Formula; Space group; Case; Theory; Remark; Result; experiment
InGaN2; R3m; -; PBEsol; without LO-TO splitting; highest Γ-point phonon frequency 647 cm⁻¹; -
BaTiO3; Amm2; -1.2% biaxial strain in the (100) plane; PBE; -; atomic volume 13.3 Å³/atom; unstrained BaTiO3 (Amm2): volume 12.87 Å³/atom (diffraction)
PbSn₃O₄; -; 2D form; PBEsol; doubtful; CBM depth below vacuum 2.15 eV; -
monoclinic ordered Sc₀.₅In₀.₅N; P2/m; -; PBEsol; -; effective mass of electrons 0.31 m₀; -
monoclinic ScAlO₃; Cm; -; SevenNet-l3i5+D3(BJ) (machine-learned potential); -; lowest zone-centre optic mode frequency (negative when imaginary) 112.2 cm⁻¹; -
monoclinic Sr₄CuCoN₄; C2/m; +1% biaxial strain in the (001) plane; r2SCAN; -; "elastic strain energy 1.486 meV atom⁻¹; mean in-plane stress (negative in compression) 1.413 GPa"; -
tetragonal ordered Ga₀.₂₅Al₀.₇₅S; I4̄2m; at 7.5 GPa; AM05; -; density of electronic states g(E) within roughly 0.2 eV on either side of the Fermi level 0.095 states/eV per atom; -
tetragonal ordered Cu₃Ta₀.₅Nb₀.₅S₄; P4̄2m; -; PBEsol; -; formation energy -0.63 eV per atom; -
tetragonal ordered AlP₀.₈As₀.₂; I4̄; -3% biaxial strain in the (001) plane, other dimensions held; GFN1-xTB (tight binding); -; "elastic strain energy 20.26 meV atom⁻¹; mean in-plane stress (negative in compression) -5.423 GPa"; -
orthorhombic ordered Cd₁.₅Zn₁.₅CTe; Cmm2; -; PBE; -; "length of lattice vector a 7.234 Å; lattice constant b 8.326 Å; c-axis length 6.908 Å; crystal density 6.485 g/cm³; mean nearest-neighbour distance 2.314 Å; minimum distance from Te to its nearest neighbors 2.824 Å"; -
As2Te3; C2/m; -; PBE+D3(BJ); -; "crystal density 6.444 g/cm³; mean nearest-neighbour distance 2.746 Å; length of lattice vector a 14.08 Å; lattice constant b 4.034 Å; c-axis length 9.726 Å; cell angle beta (conventional cell) 96.22 °"; density 6 g/cm³ (monoclinic, single crystal, 293 K), a = 14.4 Å (300 K, on the paper's own axes)
monoclinic ordered Sc₀.₅In₀.₂₅Al₀.₂₅N; C2/m; +2.4% uniaxial strain along [100], other dimensions held; PBE; -; lowest zone-centre optic mode frequency (negative when imaginary) 128.6 cm⁻¹; -
tetragonal KBiGe₂P₄; I4̄; -; PBE; doubtful: the gap is so narrow that the bands may be inverted; reciprocal of the direction-averaged inverse hole effective mass 0.599 m₀; -
trigonal Ca₂NH; P3̄m1; -; PBE; -; formation energy -0.72 eV per atom; -
InBPAs; P3m1; -; PBEsol; -; lowest zone-centre optic mode frequency (negative when imaginary) 61.76 cm⁻¹; -
tetragonal CoCuIn₂; P4/mmm; -; SevenNet-l3i5 (machine-learned potential); "not the ground state; doubtful: it relaxed to a cell whose proportions differ from the given one's by over 8%"; lowest zone-centre optic mode frequency (negative when imaginary) 84.35 cm⁻¹; -